DFT results

## triclinic C8H9NOS (P-1), external pressure of 1.5 GPa
rVV10 results
volume: 9 Å³/atom
measured: C8H9NOS (P-1) at ambient pressure: volume = 10.35 Å³/atom (223 K, diffraction)

## tetragonal LiFeO2 (I41/amd), ↑↑ spin arrangement
LDA results
remark: doubtful
net magnetic moment: 0.7 μB/atom

## tetragonal VNi2Al (P4/mmm), ε_biax = +1% in the (001) plane
r²SCAN results
remark: without LO-TO splitting
highest zone-center phonon frequency: 337 cm-1

## rhombohedral CuNbS3 (R-3)
r²SCAN results
formation energy: -0.8 eV/atom

## hexagonal Mn3Ga (P63/mmc)
GGA-PBEsol results
remark: not the ground state
density of states within about 0.2 eV of the Fermi level: 1.508 states/eV per atom
spin polarisation near the Fermi level: 62.39 %
largest spin moment on one atom: 1.040 μB
magnetocrystalline anisotropy (positive for an easy axis): -0.158 meV/atom
magnetocrystalline anisotropy per volume (positive for an easy axis): -2.228 MJ/m³
orbital moment of the most magnetic element: 0.001 μB
measured: Mn3Ga (D0_22, I4/mmm): ordered moment = 3.29 μB (for Mn, 2b site, total magnitude, tilted 21 deg from c-axis, neutron diffraction), magnetic anisotropy constant = 1 MJ/m³ (298 K)

## GdYIn2Al4 (P4/mmm)
r2SCAN+SOC results
calculated band gap: 0.0 eV

## monoclinic Al6PAs2Sb3 (Cm)
GW (G0W0 from r2SCAN) results
calculated smallest direct gap: 1.592 eV

## NbCo4Al (F-43m)
GGA-PBEsol results
density of states within about 0.2 eV of the Fermi level: 1.233 states/eV per atom
shear modulus (Hill average): 101.4 GPa
Young's modulus (Hill average): 266.8 GPa
elastic constant C11: 349.9 GPa
elastic constant C12: 187.2 GPa
elastic constant C44: 117.5 GPa

## tetragonal Zr2RuPt3Si4 (P-4m2), external pressure of 20 GPa
r²SCAN results
volume: 15 Å³/atom

## monoclinic NbZrPt2S8 (C2/m)
r2SCAN+rVV10 results
density: 5.750 g/cm³
mean distance to the nearest neighbour: 2.442 Å
lattice constant a: 23.07 Å
lattice constant b: 3.522 Å
lattice constant c: 6.120 Å
β of the conventional cell: 105.2 °

## tetragonal Ru3Ag2NiAl2 (P4/mmm)
r²SCAN results
net magnetic moment: 0.6 μB/atom

## hexagonal PtS (P63mc)
HSE06 results
density of states within about 0.2 eV of the Fermi level: 0.622 states/eV per atom
mean Fermi velocity: 5.711 10⁵ m/s

## Mg3CdHgSeTe4 (Cm)
r²SCAN results
calculated band gap: 1.5 eV

## rhombohedral ordered Cd0.6Zn0.4Se0.4Te0.6 (R3m), +4.5% [1-100]/[0001] shear strain
HSE06 results
calculated smallest direct gap: 1.200 eV

## orthorhombic SrCoAl2 (Cmcm)
HSE06 results
calculated band gap: 0.0 eV

## tetragonal Fe6GaTl (P4/mmm)
r²SCAN results
formation energy: 0.1 eV/atom

## Ir4Ni2Pd3 (Immm)
r²SCAN results
lattice constant a: 3.764 Å
lattice constant b: 8.002 Å
lattice constant c: 8.166 Å
density: 16.28 g/cm³
mean distance to the nearest neighbour: 2.616 Å

## tetragonal Ba5Bi2OTe (P4/mmm)
MACE-MPA-0 (machine-learned potential) results
shear modulus (Hill average): 16.53 GPa
Young's modulus (Hill average): 41.84 GPa
elastic constant C11: 56.11 GPa
elastic constant C12: 18.84 GPa
elastic constant C13: 15.51 GPa
elastic constant C33: 55.85 GPa

## baddeleyite-type TiO2 (P21/c), ε_[010] = +3%, uniaxial
mBEEF results
hole mass (harmonic mean over directions): 1.061 m_e
measured: unstrained TiO2 (anatase, I41/amd): hole mass = 0.8 m_e (298 K)

## rhombohedral ZnAl4As4S (R3m)
HSE06 results
calculated smallest direct gap: 2.284 eV
shear modulus (Hill average): 42.06 GPa
Young's modulus (Hill average): 106.1 GPa
elastic constant C11: 137.9 GPa
elastic constant C12: 45.86 GPa
elastic constant C13: 37.70 GPa

## tetragonal Cr2Mn3Al (P4/mmm)
WC results
density of states within about 0.2 eV of the Fermi level: 0.698 states/eV per atom

## trigonal InBi4Se7 (P-3m1), ε_biax = +1% in the (0001) plane
rVV10 results
volume: 30 Å³/atom

## BI3 (P63/m), at 6 GPa
HSE06+D3 results
mean electron effective mass: 0.72 m_e

## tetragonal Cs2GeCl5Br (I4mm)
r2SCAN+D3(BJ) results
remark: doubtful
hole mass (harmonic mean over directions): 1.547 m_e

## PtV2SnS8 (P2/m)
rVV10 results
bulk modulus: 46 GPa

## orthorhombic TiP4 (Cmmm)
HISS+SOC results
calculated band gap: 0.0 eV

## rhombohedral ordered LiMg0.5Hg0.5N (R3m)
PET-OMat-S (machine-learned potential) results
shear modulus (Hill average): 48.40 GPa
Young's modulus (Hill average): 121.7 GPa
elastic constant C11: 143.1 GPa
elastic constant C12: 38.26 GPa
elastic constant C13: 68.27 GPa
elastic constant C33: 117.1 GPa

## tetragonal ordered Sn0.5Ge0.5Se2 (P-42c)
revTPSS results
onset of strong absorption (10 per μm): 2.187 eV
reflectance at 589 nm: 29.39 %
refractive index at 589 nm: 3.319
extinction coefficient at 589 nm: 0.385
refractive index at 193 nm: 1.639
extinction coefficient at 193 nm: 1.909

## rhombohedral Co2PtAl4 (R-3m), ordered, space group R-3m, 50% unlike pairs
PET-OMat-S (machine-learned potential) results
volume: 14 Å³/atom

## trigonal LiGaSTe (P3m1)
LDA results
remark: doubtful: it includes the strain energy of another functional's geometry
formation energy: -0.4 eV/atom

## rhombohedral TlPbBr3 (R-3c)
N12-SX results
calculated band gap: 3.1 eV

## rhombohedral ordered Ge1.5Si1.5N4 (R3), (0001)-plane biaxial strain: +1.5%, cell clamped out of plane
HSE06 results
calculated band gap: 4.2 eV